PET-MAD-S 1.6 (machine-learned potential) run on ordered NbW0.5Mo0.5Si4 (Cmm2), neutral hydrogen in an interstitial position (H_{i}), 36-atom cell, μ_i = μ_i(pure element) finished: defect formation energy = 0.50 eV
HSE06 run on Z phase (NbCrN), substitutional tin on the chromium site (SnCr), 1-in-8 replacement finished: substitutional energy = 1.66 eV
PBEsol run on CoIn8 (P-62m) finished: mean density of states in a window of roughly ±0.2 eV centred on E_F = 0.436 states/eV per atom, polycrystalline shear modulus in the Voigt-Reuss-Hill approximation = 13.84 GPa, VRH Young's modulus = 38.30 GPa, c11 = 66.11 GPa, c12 = 50.84 GPa, c13 = 46.86 GPa
PBEsol run on Ta2Co (I4/mcm), substitutional aluminum on the cobalt site (AlCo), 1-in-8 replacement finished: substitutional energy = 0.87 eV
HSE06 run on Sr2SnSb2 (Cmc21) finished: calculated energy band gap = 0.47 eV
HSE06 run on Mg4Rh5Ge (P4/mmm) finished: mean density of states in a window of roughly ±0.2 eV centred on E_F = 0.281 states/eV per atom
r²SCAN+rVV10 run on CoHfF6 (Fm-3m), Fe substituting for Co, 1 in 4 (remark: doubtful: the run may have ended in a false, metastable or unconverged electronic or spin state) finished: substitutional energy = -1.01 eV
PBEsol run on Ti6WAl5 (Cmmm), (010) surface, 18.5 Å film finished: electron work function = 4.40 eV
LDA run on K2TlSbCl6 (R3), neutral potassium monovacancy (VK) (site 2 of 2), supercell of 30 atoms (remark: doubtful: the moment doesn't fit the electron count, so bands are partly filled on this k-mesh) finished: calculated largest E_g near the Fermi energy = 2.241 eV, calculated occupied-unoccupied gap = 0.000 eV
rVV10 run on CaNiAsN(100) surface (P4/nmm), slab thickness = 7.3 Å finished: electron work function = 3.39 eV
PBEsol run on Ca2SnO4 (dicalcium stannate) (Pbam) finished: unit cell dimension a = 5.729 angstrom, unit-cell parameter b = 9.665 angstrom, c lattice constant = 3.264 angstrom; vs lab value: a = 5.754, b = 9.702, c = 3.266 Å (diffraction, on the paper's own axes)
PBEsol run on CrRh2 (P-62m) finished: volume per atom = 12.8 Å³ per atom
PBEsol run on In5Al3P5As3 (P3m1), Te substituting for As (site 1 of 3), 1 in 9 finished: substitutional energy = 0.80 eV
HSE06 run on Au4Si(001) surface (C222_1), slab thickness = 7.8 Å (remark: doubtful) finished: electron work function = 4.89 eV
r²SCAN+SOC run on BaCaSb (P4/nmm), neutral Ba-on-Ca antisite, 24-atom cell finished: mean density of states in a window of roughly ±0.4 eV centred on E_F = 1.103 states/eV per atom
HSE06 run on VRu3(111) surface (Pm-3m), slab thickness = 13.0 Å finished: calculated energy band gap = 0.00 eV